formula & space group & case & experimental value & functional & result \\
\hline
BN & F-43m & - & thermal conductivity = 6 W/(cm K) (cubic, 300 K) & PET-OMat-S (machine-learned potential) & average lattice thermal conductivity at room temperature 758.9 W/(m K); average κ_L at room temperature (isotopically pure) 1579 W/(m K) \\
SnGe & F-43m & -0.8% biaxial strain in the (001) plane & - & RPBE & near-Fermi-level density of states (DOS, window half-width ≈ 0.2 eV) 0.023 states/eV per atom \\
rock-salt AgCl & Fm-3m & - & volume = 21.33 Å³/atom (diffraction) & DFT (PBEsol) & volume per atom 20 Å³/atom \\
calcite-type InBO3 & - & - & - & DFT-LDA & hole effective mass (harmonic mean over directions) 1.462 m_e \\
hcp Re & P63/mmc & at 6 GPa & - & LDA (VWN) & near-Fermi-level density of states (DOS, window half-width ≈ 0.2 eV) 0.840 states/eV per atom; ⟨v_F⟩ 5.700 10⁵ m/s \\
Zn2SSe & P-4m2 & (001) in-plane biaxial strain of -2% & - & r2SCANh & calculated band gap 2.9 eV \\
W4Mo & R-3m & - & - & r2SCAN meta-GGA & ρ × λ parallel to the c axis 8.372 10⁻¹⁶ Ω m² \\
Al2SbP & P3m1 & - & - & DFT (PBEsol) & compression modulus 65 GPa \\